Simulation summary

Be1 Cd3 Te4 (P3m1, trigonal) | DFT (PBEsol) | heat of formation -0.30 eV per atom
Pb3 Si2 Sn5 (Cm, monoclinic) | HSE06 hybrid DFT | density of states N(E) averaged over approximately E_F ± 0.2 eV 0.067 states/eV per atom
Au1 Cu1 Rb2 Se2 (C2/m, monoclinic), uniaxial [100] strain of +1% | DFT (PBEsol) | strain-induced change in total energy 0.280 meV/atom | σ (uniaxial, tension positive) 0.266 GPa
Hf3N4 (R-3m) | HSE06 hybrid DFT | calculated VBM–CBM gap 2.03 eV [measured: Hf3N4 (cubic (c-Hf3N4), I-43d): band gap 1.8 eV]
As1 Bi1 La4 P1 Sb1 (P2/m, monoclinic) | r2SCAN meta-GGA | ρ 6.378 g/cm^3 | nearest-neighbor distance averaged over all atoms 3.134 Å | unit-cell edge length a 7.774 Å | cell parameter along the b axis 4.488 Å | c lattice constant 7.844 Å | conventional unit-cell parameter β 109.3 °
Ba1 Cd1 Cu2 Zn1 (I-4m2, tetragonal) | DFT (PBEsol) (remark: doubtful: it relaxed to a cell whose proportions differ from the given one's by over 8%) | lowest optical phonon frequency at Γ (imaginary shown as negative) 80.19 cm-1
Au1 In3 P2 Se2 (P-4m2, tetragonal) | HSE06 hybrid DFT | calculated direct band gap 0.255 eV
Bi2 Sn1 Zn1 (R3m, rhombohedral) | DFT (PBEsol) (remark: without LO-TO splitting) | highest phonon wavenumber at q = 0 (without LO–TO splitting) 181 cm-1
tetragonal KNbO3 | optB88-vdW | volume per atom 13.1 Å³ per atom [measured: volume 12.98 Å³/atom (diffraction)]
Ag2PbO2 (C2/c), +2.4% biaxial strain in the (010) plane | r2SCAN+rVV10 | strain-induced change in total energy 5.548 meV/atom | mean biaxial stress (tension positive) 2.151 GPa
C1 Cu1 Li1 Y2 (P4/mmm, tetragonal) | HSE06 hybrid DFT | calculated VBM–CBM gap 0.00 eV
ordered AgInZrTe1.5Se1.5 (Pm, monoclinic) | r2SCAN meta-GGA | volume per atom 28.3 Å³ per atom